Simulation summary

Ti substituting for Sc in ScAg2CoF7 [Imma] (1 in 4) was studied in r2SCAN meta-GGA (remark: not the ground state), where its M_tot per cell equals 12.99 μ_B and its largest atomic spin magnetic moment equals 2.686 μ_B.
A neutral Y vacancy (site 3 of 3) in Y5S7 [C2/m] (36-atom cell) was studied in r2SCAN+rVV10, where its mean density of states in a window of roughly ±0.4 eV centred on E_F equals 0.003 states/eV per atom.
K2O6IBr [R3m] was studied in r2SCAN meta-GGA, where its conduction-band effective mass equals 0.54 mₑ.
Ru substituting for Zr in orthorhombic CaZrO3 [Pnma] (1 in 8) was studied in MACE-MPA-0 (machine-learned potential), where its ΔE_sub equals 7.42 eV.
Within DFT (PBEsol), Mg2SnSiP4(100) surface [I-4] (t_film = 11.6 Å) is found to have a theoretical E_g (direct) of 1.240 eV.
Within r2SCAN+D3(BJ)-ATM, Sc3NO3(010) surface [P21/m] (t_film = 7.8 Å) is found to have a surface energy γ of 2.27 J/m2.
Si at the Mg position in wolframite-type MgMoO4 [P2/c] (with 12.5% silicon) was studied in DD-r2SCANH, where its theoretical ε(lowest unoccupied) − ε(highest occupied) equals 2.418 eV, its M_tot per cell equals 2 μ_B and its largest atomic spin magnetic moment equals 0.530 μ_B.
Within r2SCAN+SOC, a neutral Te interstitial in Sc4GaTe2Se [P2/m] (32-atom cell, from the pure elements) (remark: doubtful: it includes the strain energy of another functional's geometry) is found to have a defect formation energy of 2.03 eV.
TaW2(001) surface [C2/m] (t_film = 6.1 Å) was studied in r2SCAN meta-GGA, where its surface energy γ equals 3.59 J/m2.
Within rev-vdW-DF2, a 2D sheet of RhSeI [P21/m] (1L) is found to have a conduction band minimum below the vacuum level of 4.38 eV.
Within EAM (force field), mu-Ta6Co7(10-11) surface (t_film = 4.1 Å) is found to have a surface energy γ of 2.36 J/m2.
Within DSH, Mg2Cd2TeSe3 [C2] is found to have a theoretical band gap of 2.88 eV.
Within r2SCAN meta-GGA, Ge substituting for Sb (5-fold site) in a sheet of InSb2S4F (1 in 8) is found to have a M_tot per cell of 1 μ_B and a largest atomic spin magnetic moment of 0.226 μ_B.
Within HSE06 hybrid DFT, In at the Ga position (site 2 of 2) in ordered Ga0.625Al0.375As [P-4m2] (1/20 substitution) is found to have a theoretical max. energy gap near E_F of 1.763 eV and a theoretical ε(lowest unoccupied) − ε(highest occupied) of 1.763 eV.
When Sb2Te3 (R-3m) is measured, the band gap is 0.2 eV (layered quintuple-layer structure, scanning tunneling spectroscopy). rhombohedral Sb2Te3 was studied in HSE06 hybrid DFT, where its theoretical max. energy gap near E_F equals 0.451 eV and its theoretical ε(lowest unoccupied) − ε(highest occupied) equals 0.451 eV.
Al3BP3As [Pmm2] was studied in DFT (PBEsol), where its frequency of the lowest Γ-point optical mode (negative values denote imaginary frequencies) equals 57.75 1/cm.
A (010) slab of Cs2Se (~10 Å thick, outermost Cs replaced by Tl) was studied in HSE06 hybrid DFT, where its conduction band minimum below the vacuum level equals 2.01 eV.
Within MS2, a (010) slab of KCNS (~13 Å thick, outermost S replaced by Te) is found to have a conduction band minimum below the vacuum level of 1.69 eV.
Within HLE16, the (110) surface of HgZnSe2 [I-42d] (6.3 Å film) is found to have a conduction band minimum below the vacuum level of 5.07 eV.
Within DFT (PBEsol), ScZrZn2 [Cmcm] is found to have a compression modulus of 100 GPa.
The (101) surface of CaSc4Zn5 [P4/mmm] (9.9 Å film) was studied in HSE06 hybrid DFT (remark: doubtful: it includes the strain energy of another functional's geometry), where its surface energy γ equals 1.40 J/m2.
Within r2SCAN meta-GGA, La8AgGa2 [C2/m] is found to have a lattice constant a of 19.42 angstrom, a length of lattice vector b of 5.267 angstrom, a unit-cell edge length c of 6.954 angstrom, a crystallographic density D_x of 6.538 g cm⁻³, a ⟨d_NN⟩ of 3.189 angstrom and a β (conventional cell) of 104.0 deg.
Zr4VIrGa2 [I4/mmm] was studied in HSE06 hybrid DFT (remark: doubtful: it includes the strain energy of another functional's geometry), where its formation enthalpy equals -0.54 eV/atom.
A (110) slab of Pd2AgGa (~8 Å thick, outermost Ag replaced by Li) was studied in BEEF-vdW, where its work function Φ equals 4.41 eV.